First-principles data

BaSrHfZrO6 (space group Pmmm, #47) (+1% [001] uniaxial strain) was studied in PET-OMat-S+D3(BJ) (machine-learned potential), where its atomic volume equals 15 Å^3/atom.

Within r2SCAN meta-GGA, fluorite-type CoSi2 (space group Fm-3m) (+0.5% uniaxial strain along [111]) is found to have a DOS within ~0.2 eV of E_F of 0.320 states/eV per atom, an average band velocity magnitude at E_F of 7.917 10⁵ m/s, a strain energy of 0.262 meV/atom and a uniaxial stress σ (positive in tension) of 1.286 GPa.

W4S7Se (space group Pm, #6) (+0.5% [010] uniaxial strain) was studied in PBE0@PBE, where its theoretical lowest direct bandgap equals 2.585 eV.

In2SiGeO7 (space group Cm, #8) (+1.6% [001] uniaxial strain) was studied in MACE-MPA-0 (machine-learned potential), where its strain energy equals 1.311 meV/atom and its uniaxial stress σ (positive in tension) equals 2.058 GPa.

B2 NiTi (space group Pm-3m, #221) was studied in PW91 (remark: doubtful: it includes the strain energy of another functional's geometry), where its ΔH_f equals -0.4 eV atom⁻¹. Measurements on it find a formation enthalpy of -67.7 kJ/mol (B2, 298.15 K, calorimetry).

Within r2SCAN meta-GGA, Bi2RuFeO6 (space group R3, #146) (remark: not the ground state) is found to have a DOS within ~0.2 eV of E_F of 0.462 states/eV per atom, an electron spin polarization in an energy window around E_F of 74.49 % and a largest atomic spin magnetic moment of 3.745 μB.

CaMnS2 (space group R3m) was studied in SevenNet-0 (machine-learned potential) (remark: not the ground state), where its incompressibility equals 44 GPa.

Within r2SCAN meta-GGA, TiTaNbRu3 (space group Pmm2, #25) is found to have an atomic volume of 15 Å^3/atom.

Mg3Cd3Sb4 (space group P-42m, #111) was studied in GGA-PBE, where its atomic volume equals 31 Å^3/atom.

TaNb3CN3 (space group Pmm2, #25) was studied in LAK, where its atomic volume equals 11 Å^3/atom.

Nb2W2Se5Te3 (space group Pm) was studied in DFT-LDA, where its DOS within ~0.4 eV of E_F equals 0.413 states/eV per atom.

Within HSE03, ScAlO3 (space group Cm, #8) is found to have a theoretical lowest direct bandgap of 4.626 eV.

SbVSe4 (space group P-6m2) was studied in DFT-LDA, where its DOS within ~0.2 eV of E_F equals 0.466 states/eV per atom, its electron spin polarization in an energy window around E_F equals -27.61 % and its largest atomic spin magnetic moment equals 1.127 μB.

TaNbO5 (space group C2/m, #12) (uniaxial strain ∥ [010]: -3.6%, transverse dimensions constant) was studied in r2SCAN meta-GGA, where its mean nearest-neighbor separation equals 1.885 Å, its min. Ta–1NN distance equals 1.888 Å and its d_max from Ta to its first coordination shell equals 2.168 Å.

Within SCAN, TiGeO4 (space group R-3m, #166) (constrained to the SnGeO4 lattice) (remark: doubtful) is found to have a hole effective mass (harmonic mean over directions) of 2.067 m_e.

Within GGA-PBE, a nanosheet of PtSe2 is found to have a lowest optical phonon frequency at Γ (imaginary shown as negative) of 172.3 cm-1.

Zn2SSe (space group P-4m2, #115) was studied in GGA-PBEsol, where its lowest optical phonon frequency at Γ (imaginary shown as negative) equals 69.46 cm-1, its orientationally averaged electronic relative permittivity ε_r,∞ equals 6.722 and its static refractive index n(0) averaged over directions equals 2.593.

YCr2Ga3 (space group P6/mmm) was studied in GGA-PBE, where its ΔH_f equals -0.2 eV atom⁻¹.

Zn5S4Te (space group I-4m2, #119) was studied in GGA-PBE, where its ΔH_f equals -0.7 eV atom⁻¹.

PbSO4 (space group Pmn21, #31) was studied in HSE03, where its theoretical band gap equals 5.3 eV.

Within GGA-PBEsol, WNi (space group R-3m, #166) (remark: without LO-TO splitting) is found to have a highest Γ-point phonon frequency of 232 cm-1.

Within SevenNet-l3i5 (machine-learned potential), Mn6ZnGeC2 (space group P4/mmm, #123) is found to have an incompressibility of 161 GPa.

InGaAs2 (space group P-4m2, #115) (constrained to the InGaP2 lattice) was studied in GGA-PBEsol, where its incompressibility equals 102 GPa.

D022 TiAl3 ((001) in-plane biaxial strain of -3%) was studied in GGA-PBEsol, where its atomic volume equals 15 Å^3/atom.

alpha-Sn was studied in GGA-PBE, where its incompressibility equals 36 GPa. As measured, it has a bulk modulus of 42.5 GPa (semiconducting form).

KH2PO3S (space group Cm, #8) ((010) in-plane biaxial strain of +0.5%) was studied in GGA-PBEsol, where its atomic volume equals 14 Å^3/atom. Experiment gives unstrained KH2PO3S (Cm) a volume of 14.40 Å³/atom (293 K, diffraction).

Within PW91, Ag4Bi (space group Ccce, #68) (pressurized to 1 GPa) is found to have a DOS within ~0.2 eV of E_F of 0.316 states/eV per atom.

Within PBE+D3(BJ), MgSnO2 (space group P4mm, #99) is found to have an atomic volume of 17 Å^3/atom.

FeNiB2 (space group P21/m) (-0.75% uniaxial strain along [100]) was studied in MACE-MPA-0 (machine-learned potential), where its strain energy equals 0.475 meV/atom and its uniaxial stress σ (positive in tension) equals -2.605 GPa.

Within DFT-LDA, monoclinic MnSb2S4 (space group C2/m, #12) is found to have a net spin moment of 0.7 μB/atom.

Within r2SCAN meta-GGA, AgGaSeS (space group I212121, #24) is found to have a lattice parameter a of 5.758 Å, a unit-cell parameter b of 5.980 Å, a cell parameter along the c axis of 10.71 Å, a theoretical density of 5.197 g cm⁻³ and a mean nearest-neighbor separation of 2.389 Å.

Within HSE06@PBE, GeC (space group P3m1, #156) (biaxially strained by -4.5% in the (0001) plane, cell otherwise fixed) is found to have a theoretical band gap of 2.5 eV.